DFT results

Calculations on InGa2P3 [Cmc2_1] with PET-OMAD-S (machine-learned potential) yield an atomic volume of 21.7 Å3/atom.

Calculations on Mn3Sn [P6_3/mmc] with MACE-MPA-0 (machine-learned potential) yield an atomic volume of 13.9 Å3/atom.

Calculations on Cs2AgInCl2F4 [I4/mmm] with PBEsol yield an atomic volume of 22.6 Å3/atom.

Calculations on Sr2CuO2I2 [I4/mmm] with PBE+D3(BJ) yield an atomic volume of 22.7 Å3/atom.

Calculations on HgZnSeS [P3m1] with Stillinger-Weber (force field) yield an atomic volume of 23.8 Å3/atom.

With PBE, we obtain for zircon-type BVO an atomic volume of 14.8 Å3/atom. When it is measured, the volume is 14.63 Å³/atom (diffraction).

Calculations on Al8AsP7 [P3m1] with SevenNet-l3i5 (machine-learned potential) yield an atomic volume of 21.1 Å3/atom.

Calculations on In6Se5S [Cm] with PBE+D3(BJ) yield an atomic volume of 28.8 Å3/atom.

With LDA, we obtain for Si5Ge3 [P-43m] an atomic volume of 20.8 Å3/atom.

Calculations on Mg4ZnS5 [C2/m] with PBE yield an atomic volume of 17.6 Å3/atom.

Calculations on LiAlS2 (lithium aluminum disulfide) [R3m] with PBEsol yield an atomic volume of 19.6 Å3/atom.

With PBE, we obtain for zincblende cobalt mononitride an atomic volume of 9.7 Å3/atom.

With PBE, we obtain for Cd3SSe2 [Cmc2_1] an atomic volume of 28.5 Å3/atom.

With PBE+U, we obtain for MgSnCdZnO4 [Pmmm] an atomic volume of 12.8 Å3/atom.

Calculations on SnGe2N4 [P2_1/m] with r2SCAN yield an atomic volume of 13.7 Å3/atom.

With GFN1-xTB (tight binding), we obtain for Bi4TeSe2 [C2/m] an atomic volume of 28.7 Å3/atom.

Calculations on HfSnS4 [Imma] with PET-MAD-S 1.6 (machine-learned potential) yield an atomic volume of 23.5 Å3/atom.

With PET-OMAD-S (machine-learned potential), we obtain for Al2B4N3P3 [Cm] an atomic volume of 13.0 Å3/atom.

Calculations on LiAsSe2 [C2/m] with PBEsol yield an atomic volume of 20.5 Å3/atom. As measured, LiAsSe2 (Cc) has a volume of 21.74 Å³/atom (100 K, diffraction).

Calculations on Nb2CN [P4/mmm] with PBEsol yield an atomic volume of 10.8 Å3/atom.

Calculations on YSc5N6 [C2/m] with r²SCAN+rVV10 yield an atomic volume of 11.9 Å3/atom.

Calculations on InGaAl2O6 [R3] with RPBE+D3 yield an atomic volume of 10.6 Å3/atom.

Calculations on SnSi4 [C2] with GFN1-xTB (tight binding) yield an atomic volume of 23.5 Å3/atom.

Calculations on rocksalt yttrium antimonide with PBEsol yield an atomic volume of 28.6 Å3/atom. Experiment gives YSb (Fm-3m) a volume of 29.28 Å³/atom (diffraction).

With PBEsol, we obtain for vacancy-ordered double perovskite Cs2PtCl6 [Fm-3m] an atomic volume of 29.5 Å3/atom. As measured, it has a volume of 29.41 Å³/atom (diffraction).

With rigid-ion Morse (force field), we obtain for TiSi2O6 [C2] an atomic volume of 14.4 Å3/atom.

Calculations on Sr3CaSe4 [Pm-3m] with PBEsol yield an atomic volume of 28.8 Å3/atom.

Calculations on Fe2CoNi2 [I4mm] with MEAM (force field) yield an atomic volume of 11.4 Å3/atom.

With PBEsol, we obtain for Sc2GaN3 [P-3m1] an atomic volume of 10.6 Å3/atom.

With PBEsol, we obtain for TiCoGe [P31m] an atomic volume of 13.3 Å3/atom.

Calculations on NbMoN2 [P-6m2] with PET-OMat-S (machine-learned potential) yield an atomic volume of 10.6 Å3/atom.

With PET-MAD-S 1.6 (machine-learned potential), we obtain for Tl3AsSe3 (thallium arsenic selenide) [R3m] an atomic volume of 30.5 Å3/atom. In experiments on it, the volume is 28.50 Å³/atom (diffraction).